Simulation summary

Task: estimate the r2SCAN+U result for sodium hexafluorovanadate(III) [P21/c].
Answer: average volume per atom 12.3 Å³ per atom
As measured, it has a volume of 12.56 Å³/atom (diffraction).

Q: What does r2SCAN and r2SCAN+rVV10 give for GST-124 [Pbam]?
A: The highest LO frequency of the IR-active modes is 185 cm-1.

Task: estimate the r2SCAN and HSE06 result for BaGeIrO6 [P312].
Answer: ε(0) 13.9

Q: What does HSE06 + SOC give for hole transport in ZnGeAsP [I212121]?
A: The S (300 K, doping 1e+18 cm⁻³) is 447 uV/K, the S (300 K, doping 1e+19 cm⁻³) is 258 uV/K, the S (300 K, doping 1e+20 cm⁻³) is 112 uV/K and the S (300 K, doping 1e+21 cm⁻³) is 40 uV/K.

Task: estimate the r2SCAN+rVV10 result for Ga2BaSe4 [Cccm] (T = 300 K).
Answer: κL 2.5 W/mK, κ_lat without phonon-isotope scattering 2.6 W/mK, polycrystalline lattice thermal conductivity (100 nm grain size) 1.8 W/mK, lattice contribution to the thermal diffusivity 1.8 mm²/s, constant-volume volumetric heat capacity ρc_v 1.38 MJ/(m³ K) and anharmonic phonon linewidth as a percentage of phonon frequency (weighted by heat capacity) 1.5

Q: What does PBEsol + SOC give for In2AuMg4 [I4/mmm]?
A: The high-energy cut-off of the phonon spectrum is 35 meV.

Task: estimate the r2SCAN + SOC result for hole transport in BaBiO5N [Cm].
Answer: maximum PF/τ at room temperature 6.2 ×10¹⁰ W/(m K² s), maximum PF/τ at 600 K 13 ×10¹⁰ W/(m K² s) and maximum PF/τ at 900 K 18 ×10¹⁰ W/(m K² s)

Q: What does r2SCAN + SOC give for electrons in TlTmSe2 [R-3m]?
A: The S (300 K, doping 1e+18 cm⁻³) is -612 uV/K, the S (300 K, doping 1e+19 cm⁻³) is -414 uV/K, the S (300 K, doping 1e+20 cm⁻³) is -220 uV/K and the S (300 K, doping 1e+21 cm⁻³) is -63 uV/K.

Q: What does DFT-r2SCAN give for WSrN3 [P1]?
A: The energy above the convex hull is 51 meV/atom, the cohesive energy is 5.65 eV atom⁻¹, the ρ_calc is 7.25 g/cm3 and the formation energy with SOC is -0.813 eV atom⁻¹.

Q: What does DFT-r2SCAN give for MgAlCrS4 [Imma] (at 600 K)?
A: The percentage ratio of third-order to harmonic forces under classical thermal sampling is 24, the percentage of the inverse lifetime of heat-carrying phonons due to four-phonon collisions is 8 and the percentage contribution of tunneling to thermal conductivity is 7.

Task: estimate the DFT-r2SCAN result for Cr4ZnAgSe8 [F-43m].
Answer: average phonon frequency of the Ag atoms 103 cm-1, average phonon frequency of the Zn atoms 135 cm-1, average phonon frequency of the Cr atoms 209 cm-1 and average phonon frequency of the Se atoms 155 cm-1

Q: What does HSE06 + SOC give for Ga2CaBa2P4 [C2/m]?
A: The thermopower S (undoped, T = 600 K) is -305 uV/K and the thermopower S (undoped, T = 900 K) is -230 uV/K.

Task: estimate the DFT-r2SCAN result for magnesium orthogermanate [Pnma] (remark: without LO-TO splitting).
Answer: highest Γ-point phonon frequency 802 cm-1
Measurements on Mg2GeO4 (Fd-3m) find a highest zone-centre phonon of 777 cm⁻¹ (powder, Raman).

Q: What does PBEsol + SOC give for Sc4C2SbSe [P-6m2]?
A: The TCR at room temperature is 0.35 % per K, the resistivity ρ at T = 77 K is 13 μΩ cm, the 300 K resistivity of a 8 nm line along the most conductive of the three axes is 61 μΩ cm, the current-weighted carrier mean free path ℓ (300 K) is 7.1 nm, the transport relaxation time τtr (Drude model, 300 K) is 7.9 fs and the electronic part of the thermal conductivity at room temperature derived from the electrical resistivity via the W–F law is 12 W/mK.

Q: What does DFT-HSE06 give for the As 3d5/2 core level of Ga8BiAs7 [F-43m]?
A: The binding energy EB (E_VBM = 0) is 40.35 eV.

Task: estimate the HSE06 + SOC result for hole transport in Ba(C2H2O4)(C2O4)·2H2O [C2/c] (remark: The holes are so heavy that they may hop rather than move in bands, which the calculation assumes).
Answer: S (900 K, doping 1e+18 cm⁻³) 799 uV/K, S (900 K, doping 1e+19 cm⁻³) 601 uV/K, S (900 K, doping 1e+20 cm⁻³) 402 uV/K and S (900 K, doping 1e+21 cm⁻³) 197 uV/K

Q: What does DFT-r2SCAN give for NiCa2N2 [I4/mmm]?
A: The average phonon frequency of the Ca atoms is 213 cm-1, the average phonon frequency of the Ni atoms is 217 cm-1 and the average phonon frequency of the N atoms is 443 cm-1.

Q: What does r2SCAN + SOC give for GaAgSeS [Cc]?
A: The undoped conductivity σ divided by scattering time τ at 600 K is 4.2e-05 ×10¹⁸ per Ω m s and the undoped conductivity σ divided by scattering time τ at 900 K is 0.0043 ×10¹⁸ per Ω m s.

Task: estimate the DFT-r2SCAN result for SbO5As [C2/c] (T = 300 K).
Answer: median mean free path of heat carriers 53 nm, median vg of heat-carrying phonons 3.2 km s⁻¹ and median lifetime of heat-carrying phonons 14 ps

Q: What does r2SCAN and r2SCAN+rVV10 give for Tl2GeS3 [P-1]?
A: The highest LO frequency of the IR-active modes is 438 cm-1.

Task: estimate the DFT-r2SCAN result for RuCa2F8 [C2/m] (remark: without LO-TO splitting).
Answer: highest Γ-point phonon frequency 658 cm-1

Q: What does HSE06 + SOC give for hole transport in C12H12F4O8Zn [P-1] (remark: The holes are so heavy that they may hop rather than move in bands, which the calculation assumes)?
A: The maximum PF/τ at room temperature is 1.4 ×10¹⁰ W/(m K² s), the maximum PF/τ at 600 K is 0.86 ×10¹⁰ W/(m K² s) and the maximum PF/τ at 900 K is 0.82 ×10¹⁰ W/(m K² s).

Q: What does DFT-r2SCAN give for Ti3AgS6 [P-31c]?
A: The plasma frequency is 2.2 eV, the ⟨v_F²⟩^(1/2) is 0.31 ×10⁶ m/s, the density of states at the Fermi level for both spins is 0.38 per eV per atom, the λep is 0.32, the electron-phonon coupling parameter for transport is 0.46 and the phonon energy at 50% of the integrated transport EPC strength λtr is 17 meV.

Task: estimate the DFT-r2SCAN result for MgSiAsP [I212121].
Answer: cV(298 K) 0.541 J/g·K